V3Co in Pm-3n, #223, -3% axial strain in the [001] direction by PET-OMAD-S (machine-learned potential) -> atomic volume 11.9 Å³/atom
In6GaAs7 in R3 by SevenNet-l3i5+D3(BJ) (machine-learned potential) -> atomic volume 27.7 Å³/atom
Ti4O5 in I4/m, -2% biaxial strain in the (100) plane by hybrid DFT (HSE06) -> atomic volume 9.8 Å³/atom
In3Al2As2Sb3 in Cm, #8, +2% (001) biaxial strain by hybrid DFT (HSE06) -> atomic volume 30.5 Å³/atom
Cr3W2 in C2/m by DFT (PBEsol) -> atomic volume 13.1 Å³/atom
SrCuSeF in P4/nmm, -0.75% biaxial strain in the (001) plane by CHGNet 0.3.0 (machine-learned potential) -> atomic volume 18.7 Å³/atom [lab value: unstrained SrCuSeF (P4/nmm): volume = 18.25 Å³/atom (diffraction)]
Co3Pt4Cu5 in P3m1, #156 by hybrid DFT (HSE06) (remark: doubtful: the cell isn't fully relaxed) -> atomic volume 13.4 Å³/atom
PtS in P4_2/m, #84, -2% (100) biaxial strain by DFT (PBEsol) -> atomic volume 16.5 Å³/atom [lab value: unstrained PtS (P42/mmc): volume = 18.36 Å³/atom (diffraction)]
sigma-Ta2Al in P4_2/mnm, #136, +2.4% (110) biaxial strain by PET-OMAD-S (machine-learned potential) -> atomic volume 17.2 Å³/atom
Co3AgAu2Sb6 in R-3, #148 by DFT (PBEsol) -> atomic volume 19.4 Å³/atom
Ba2Al2O5 in P4/mmm, #123, at 20 gigapascals by DFT (r2SCAN) -> atomic volume 11.9 Å³/atom
Zn6S5Se in P31m, #157 by Stillinger-Weber (force field) -> atomic volume 20.5 Å³/atom